We ran PET-OMat-S (machine-learned potential) on anti-CdI2-type dititanium monoxide (No. 164) (+3% shear strain between [11-20] and [1-100]) (remark: without LO-TO splitting) and found that its highest Γ-point phonon frequency is 504 cm⁻¹. We ran optB88-vdW on LiCd2InTe2Se2 (No. 42) and found that its theoretical E_gap is 0.83 eV. We ran HSE06+D3(BJ) on In2Ga2S3Se (Cm) and found that its theoretical E_gap is 1.83 eV. We ran PET-OMAD-S (machine-learned potential) on In2GaAlAs4 (No. 38) and found that its formation energy from the elements is -0.27 eV/atom. When LaCoRh (Imma) is calculated with PBEsol (remark: not the ground state), the lowest optical-branch frequency at the BZ center (negative for an imaginary mode) is 89.41 cm⁻¹. When Rb2AuCuSe2 (No. 12) (-1% uniaxial strain along [001]) is calculated with r2SCAN (remark: without LO-TO splitting), the highest Γ-point phonon frequency is 310 cm⁻¹. As measured, unstrained Li3Sb (β, Fm-3m) has a band gap of 1.25 eV. When beta-trilithium antimonide (+3.6% shear strain between [110] and [001]) is calculated with PBEsol, the theoretical E_gap is 0.61 eV. When half-Heusler LiInGe (No. 216) is calculated with r2SCAN, the formation energy from the elements is -0.34 eV/atom. When Mg2Cu3Ge (R-3m) is calculated with PBEsol, the electrical resistivity at 300 K is 8.1 μΩ cm. We ran r2SCAN on TiRuSi (Pnma) and found that its bulk elastic modulus is 202 GPa. When LaRu2Sb2 (No. 139) is calculated with PET-OMat-S (machine-learned potential), the volume per atom is 22.3 Å³/atom. When TiCu2Ni2 (No. 139) is calculated with PBEsol+DMFT, the theoretical E_gap is 0.00 eV. Experiment gives CaO (Fm-3m) at ambient pressure a band gap of 6.9 eV (direct, from optical data). We ran HSE06 on rock-salt burnt lime (at 8 GPa) and found that its theoretical E_gap is 5.30 eV. When Ti4IrRh3Sb4 (No. 215) is calculated with HSE06, the theoretical E_gap is 1.48 eV. When TiCrNiAl (No. 216) is calculated with PET-OMat-S (machine-learned potential), the bulk elastic modulus is 143 GPa. Experiment gives unstrained AlAs (F-43m) a volume of 22.67 Å³/atom (diffraction). We ran rSCAN on zinc-blende AlAs (F-43m) (+1.5% biaxial strain in the (110) plane) and found that its volume per atom is 23.3 Å³/atom. We ran PBEsol on BaZn4GeSi2 (P4/mmm) and found that its lowest optical-branch frequency at the BZ center (negative for an imaginary mode) is 41.00 cm⁻¹, its ab-plane electron-phonon resistivity at 300 K is 28.18 μΩ cm, its phonon-limited resistivity along the c axis at 300 K is 33.83 μΩ cm, its λ is 0.360 and its electronic mean free path at T = 300 K is 9.004 nm. We ran LAK on CoPt2Ni (No. 10) (remark: doubtful: it includes the strain energy of another functional's geometry) and found that its formation energy from the elements is -0.18 eV/atom. We ran r2SCAN on infinite-layer SrCuO2 (P4/mmm) (+2.25% shear strain between [110] and [001]) and found that its electronic DOS in a window of about ±0.2 eV centered on the Fermi energy is 0.173 states/eV per atom, its average Fermi velocity is 6.939 10⁵ m/s, its total energy per atom referenced to zero strain is 1.143 meV atom⁻¹ and its shear stress component is 1.238 GPa. When Ba2Zn2SiPb (P-6m2) is calculated with MACE-MPA-0 (machine-learned potential), the lowest optical-branch frequency at the BZ center (negative for an imaginary mode) is 19.97 cm⁻¹. When V3TiC4 (No. 65) is calculated with r2SCAN, the formation energy from the elements is -0.71 eV/atom. We ran PBEsol on K4TlF5 (No. 79) and found that its lowest optical-branch frequency at the BZ center (negative for an imaginary mode) is 31.03 cm⁻¹, its direction-averaged optical dielectric constant is 2.448, its static refractive index n(0) averaged over directions is 1.565 and its birefringence Δn (n_e − n_o) is 0.038. We ran rev-vdW-DF2 on CdPb2As2 (R-3m) and found that its electronic DOS in a window of about ±0.2 eV centered on the Fermi energy is 0.292 states/eV per atom. When HgZn3S2Te2 (R3m) is calculated with PET-OMat-S (machine-learned potential), the elastic stiffness constant C44 is 17.86 GPa, the Poisson's ratio from the Hill-averaged bulk and shear moduli is 0.317, the polycrystalline longitudinal sound velocity is 3.567 km/s, the transverse acoustic velocity v_T in polycrystalline form is 1.846 km/s and the Debye temperature (elastic) is 207.0 K.